## monoclinic In$_4$Se$_3$S (C2/m), nanosheet, 2 layers
HSE06@PBE results
ionization energy: 6.2 eV

## ferroelectric sodium nitrite
GGA-PBEsol results
theoretical band gap: 2.4 eV
experiment: optical gap = 3.14 eV (293.15 K, optical absorption edge)

## rhombohedral Zn$_3$Cd$_2$S$_3$Te$_2$ (R3m)
Stillinger-Weber (force field) results
min. optical phonon freq. at Γ (imag. as negative): 39.30 1/cm

## 2H-tin(IV) sulfide (P$\bar{3}$m1), nanosheet, 4 layers
revPBE+D3(BJ) results
energy of cleavage: 0.6 J/m^2

## orthorhombic NbTiB$_2$(100) surface (Pmn2$_1$), 9.3 Å film
GGA-PBE results
surface energy: 3.2 J/m^2

## In5PAs4 (I-4m2), (100) surface, 6.4 Å film
GGA-PBEsol results
surface energy: 0.6 J/m^2

## monoclinic BiSb$_3$Te$_6$ (Cm)
PBE+D4 results
remark: doubtful: it includes the strain energy of another functional's geometry
E$_{form}$: -0.2 eV atom⁻¹

## monoclinic VHfO$_4$ (P2$_1$/c)
PET-OMat-S (machine-learned potential) results
volume: 11 A^3/atom

## In5Sb3 (I4/mmm)
GGA-PBE results
volume: 28 A^3/atom

## tetragonal CuAlTi$_2$ (P4/mmm), neutral N interstitial defect (N$_{\mathrm{i}}$), 32-atom cell
LDA results
electronic DOS in a window of about ±0.4 eV centered on the Fermi energy: 0.889 states/eV per atom

## orthorhombic potassium tetrafluoroiodate (KIF$_4$) (Fmmm), S at the I position (S$_{\mathrm{I}}$), 1 in 4
GGA-PBEsol results
substitution energy: 0.8 eV

## B3 aluminium phosphide(110) surface, 7.7 Å film
GGA-PBE results
ionization energy: 5.8 eV

## KAuO2 (P21/c)
GGA-PBE results
K$_0$: 62 GPa

## trigonal NbSSe (P3m1)
GGA-PBE results
electronic DOS in a window of about ±0.2 eV centered on the Fermi energy: 0.567 states/eV per atom
Fermi-surface average of v$_F$: 4.742 10⁵ m/s

## hexagonal VMo$_2$WSe$_8$ (P$\bar{6}$m2)
PBE+D3(BJ) results
cell parameter a: 3.282 Å
unit-cell parameter c: 25.26 Å

## rocksalt strontium sulphide(001) surface, 17.7 Å film
LDA results
E$_{vac}$ − E$_{CBM}$: 2.6 eV

## monoclinic Sn$_2$SSe$_3$ (Pc)
PET-MAD-S 1.6+D3(BJ) (machine-learned potential) results
E$_{form}$: -0.5 eV atom⁻¹

## monoclinic C$_3$Si$_3$N$_8$ (Pm), neutral Si antisite on the C site (Si$_{\mathrm{C}}$) (site 1 of 3), 42-atom cell, from the pure elements
MACE-MPA-0 (machine-learned potential) results
E$_{form}$: -3.6 eV

## orthorhombic NbZr$_3$N$_4$ (Cmmm), neutral missing N atom (V$_{\mathrm{N}}$) (next to 1 Nb and 5 Zr), 32-atom cell
GGA-PBEsol results
electronic DOS in a window of about ±0.4 eV centered on the Fermi energy: 0.356 states/eV per atom

## rhombohedral SnSi$_3$(11$\bar{2}$0) surface (R3m), 4.1 Å film, hydrogen-capped
GGA-PBE results
ionization energy: 5.1 eV

## trigonal Pt$_2$SSe$_2$Te (P3m1), neutral missing Pt atom (V$_{\mathrm{Pt}}$) (next to 6 Se), 24-atom cell, from the pure elements
r2SCAN+D3(BJ) results
E$_{form}$: 3.0 eV

## rhombohedral magnesium germanium nitride (MgGeN$_2$) (R$\bar{3}$m), (11$\bar{2}$0) surface plane, 7.4 Å film
GGA-PBE results
E$_{vac}$ − E$_{CBM}$: 3.9 eV

## Ga3AlN4 (Cm), (010) surface, 8.0 Å film
GGA-PBE results
E$_{vac}$ − E$_{CBM}$: 3.9 eV

## hexagonal Ge$_3$Si(10$\bar{1}$0) surface (P6$_3$mc), 6.8 Å film, hydrogen-capped
LDA results
E$_{vac}$ − E$_{CBM}$: 3.7 eV

## LaOs4As12 (Im-3), neutral Os vacancy, 34-atom cell, from the pure elements
r²SCAN results
E$_{form}$: 2.9 eV

## tetragonal Hf$_3$Si$_2$(100) surface (P4/mbm), 7.0 Å film
SevenNet-0 (machine-learned potential) results
surface energy: 2.3 J/m^2

## monoclinic Pb$_5$Sn$_2$Si (Pm)
GGA-PBE results
mean separation ⟨d⟩ between silicon and its 4 closest neighbors: 2.797 Å
mean separation ⟨d⟩ between lead and its 4 closest neighbors: 2.954 Å

## rhombohedral CoFeSi$_4$(11$\bar{2}$0) surface (R$\bar{3}$m), 5.7 Å film
PET-OMat-S (machine-learned potential) results
surface energy: 1.6 J/m^2

## GaSb (I-4m2), (100) surface, 10.9 Å film
GGA-PBE results
surface energy: 0.3 J/m^2

## polar orthorhombic zirconium oxide, neutral H interstitial defect (H$_{\mathrm{i}}$), 24-atom cell, O-rich
GGA-PBEsol results
E$_{form}$: 2.1 eV

## NaCl-type potassium iodide(001) surface, 10.5 Å film
GGA-PBE results
ionization energy: 5.7 eV
experiment: KI (Fm-3m): ionisation energy = 7 eV (approximate intrinsic photoelectric threshold, photoemission threshold)

## trigonal Sn$_2$ZrBa$_3$O$_9$ (P$\bar{3}$m1)
RPBE results
remark: doubtful: it includes the strain energy of another functional's geometry
E$_{form}$: -2.3 eV atom⁻¹